Compound, Space group, Case, Theory, Result, experiment
Li6PO5I, F-43m, on the lattice of Li6PO5Br, DSH, calculated smallest direct gap 8.857 eV, -
HfSnO4 (hafnium tin oxide), "I-4m2, tetragonal", "under biaxial strain of +1.6% in the (110) plane, other dimensions fixed", M08-SO, calculated smallest direct gap 7.838 eV, -
TeO3, "R-3c, rhombohedral", "uniaxial strain ∥ [0001]: +3%, transverse dimensions constant", LDA, calculated smallest direct gap 0.961 eV, -
AlIn3P3Sb, "Pm, monoclinic", "uniaxial strain ∥ [100]: +2.4%, transverse dimensions constant", PBE0, calculated smallest direct gap 1.348 eV, -
NaGaH4 (sodium gallium hydride), "F-43m, cubic", -, GAM, calculated smallest direct gap 4.601 eV, -
NaCaBN2, "I-4m2, tetragonal", -, sX-LDA, calculated smallest direct gap 2.559 eV, -
BaFCl, "P4/nmm, tetragonal", -, mBEEF, calculated smallest direct gap 6.386 eV, -
LaCuSe2 (lanthanum copper selenide), "R-3m, rhombohedral", -, optPBE-vdW, calculated smallest direct gap 2.226 eV, -
Ga2AsSb, "Cm, monoclinic", -, v2-sregTM, calculated smallest direct gap 0.368 eV, "GaAs0.5Sb0.5 (alloy, F-43m): band gap = 0.81 eV"
Pb5S3Se2, R-3m, -, PBEsol, calculated smallest direct gap 0.173 eV, -
CsBaF3 (cesium barium fluoride), "R3c, rhombohedral", -, optB86b-vdW, calculated smallest direct gap 5.777 eV, -
CsLiZnSe2 (cesium lithium zinc selenide), "I-4m2, tetragonal", in the unit cell of CsLiZnS2, r²SCAN+D3(BJ), calculated smallest direct gap 3.008 eV, -
MgSiN2, "I-42d, tetragonal", under an applied pressure of 15 GPa, HSE06, calculated smallest direct gap 4.974 eV, "MgSiN2 (Pna21): smallest direct gap = 6.35 eV (film, optical transmittance)"
RbKAuAs, P21/m, "-2.25% biaxial strain in the (010) plane, other dimensions held", r2SCAN, calculated smallest direct gap 1.188 eV, -
NaAlTe2, P-4m2, -, rSCAN, calculated smallest direct gap 1.653 eV, -
Tl2SnPbSe3 (thallium tin lead selenide), "Cm, monoclinic", -, HSE06, calculated smallest direct gap 0.984 eV; hole mass (harmonic mean over directions) 0.185 m_e, -
AlNbO4 (aluminum niobium oxide), "F-43m, cubic", -, BLYP, calculated smallest direct gap 4.970 eV, -
InAsO4, "Cmmm, orthorhombic", -, r2SCAN, calculated smallest direct gap 0.698 eV, -
GeSi3, "C2/m, monoclinic", -, r2SCAN, calculated smallest direct gap 1.065 eV, -
zinc-blende ZnSe, "F-43m, cubic", -2% equibiaxial strain in (110), HSE06, calculated smallest direct gap 2.435 eV, "unstrained ZnSe (F-43m): band gap = 2.69 eV (bulk, UV-Vis absorption)"
Be3HgTe4, P-43m, -, MGGAC, calculated smallest direct gap 1.869 eV, -
CsInSe2, I-4m2, -, SG4, calculated smallest direct gap 1.097 eV, -
MgSc2O4 (magnesium scandium oxide), "Cmce, orthorhombic", -, HSE06, calculated smallest direct gap 5.256 eV, -
BiAlF6 (bismuth aluminum fluoride), "R-3, rhombohedral", under an applied pressure of 4 GPa, PBEsol+D3, calculated smallest direct gap 5.152 eV, -
InAl3P3Sb, "P3m1, trigonal", -, LAK, calculated smallest direct gap 0.892 eV, -
RbBaAs (rubidium barium arsenide), "P63/mmc, hexagonal", in the unit cell of KBaAs, GW (G₀W₀@HSE06), calculated smallest direct gap 1.759 eV, -
Sr4Sb2O, I4mm, -2% uniaxial strain along [001], PBEsol, calculated smallest direct gap 0.994 eV, -
AlAsGeSe, "P3m1, trigonal", in the unit cell of AlAsSiSe, r²SCAN+D3(BJ), calculated smallest direct gap 1.715 eV, -
GaSnO3 (gallium tin oxide), "P-31m, trigonal", -, HLE16, calculated smallest direct gap 1.944 eV, -
Ba3Ti2O7 (barium titanium oxide), "Fmm2, orthorhombic", under an applied pressure of 5 GPa, HSE06, calculated smallest direct gap 3.457 eV, -
Mg3V2O8, Cmce, +1.5% biaxial strain in the (100) plane, DSH, calculated smallest direct gap 6.789 eV, "unstrained Mg3V2O8 (Cmce): optical gap = 3.85 eV (fundamental absorption boundary, optical absorption)"
YInGe2O7, "C2, monoclinic", -1% equibiaxial strain in (001), LDA, calculated smallest direct gap 2.967 eV, -